DFT results

calcium indium nitride Ca3InN3 (Cmcm, no. 63), (111) slab, terminated by Ca over CaN; r2SCAN; filled surface-state position with respect to the VB maximum 0.17 eV; isotropic surface stress f (tensile positive) -1.0 N/m
ordered Hf0.5Zr0.5O2 (Pc, no. 7), (F_O–Sr_Hf) defect complex, alloy in an ordered configuration; PBE0 (remark: the host may rearrange around F_O–Sr_Hf(+2); the host may rearrange around F_O–Sr_Hf(+1)); (+1/+2) level relative to the valence band maximum 0.94 eV
(001) intermetallic Zr4Co2In5 surface (P2/m, no. 10), terminated by In over In and Zr and, on the other side, terminated by In over Zr; r2SCAN; avg. surface energy γs 1.30 J m-2; mean surface stress (fxx + fyy)/2 (tension positive) 1.0 N/m
(101) intermetallic MnPd4 surface (I4/m, no. 87), terminated by Mn over Pd and, on the other side, terminated by Pd over Pd, Pd and Pd; r2SCAN; avg. surface energy γs 1.83 J m-2; mean surface stress (fxx + fyy)/2 (tension positive) 1.3 N/m
scheelite-type CaMoO4 (I41/a), O vacancy; r2SCAN with HSE06 band edges (remark: further charges may be stable); number of unpaired electrons (q = +2) 0.00; number of unpaired electrons (q = +1) 1; number of unpaired electrons (q = 0) 0.00
ordered Sr0.5Ca0.5P (P-62m, no. 189), C_P center, Wyckoff position 4h (1/3, 2/3, 0.31); r2SCAN+rVV10 with HSE06 band edges; 300 K emission peak width (FWHM) for capture of a VBM hole by the -1 charge state 0.34 eV
(110) ordered CaTe0.2Se0.8 surface (I4/m, no. 87), terminated by a half-occupied layer of CaTe over CaSe, from the bulk band edges; r2SCAN+rVV10; VBM depth below vacuum 5.2 eV
NdTe3 (Cmcm); r2SCAN+rVV10; V/N 31 Å³/atom [experiment: NdTe3 (Ama2): volume = 30.64 Å³/atom (diffraction)]
(110) intermetallic Mg4RhCu surface (I422, no. 97), terminated by a half-occupied layer of Mg over Mg; r2SCAN; work function 3.3 eV
LaMg2ZnP3 (P63/mmc), (10-10) surface, ending in Mg2P (out of Mg2ZnP3) over ZnP2 (out of Mg2ZnP3) and 2 La, from the bulk band edges; r2SCAN; CBM depth below vacuum 3.8 eV
(10-1) Na3Mn2SbO6 surface (C2/m, no. 12), terminated by O over Na3Mn2SbO4, from the bulk band edges; r2SCAN+U; VBM depth below vacuum 4.0 eV
(10-10) intermetallic NdGa2 surface (P6/mmm, no. 191), terminated by Ga over Nd; r2SCAN; surface energy per unit area 1.6 J m-2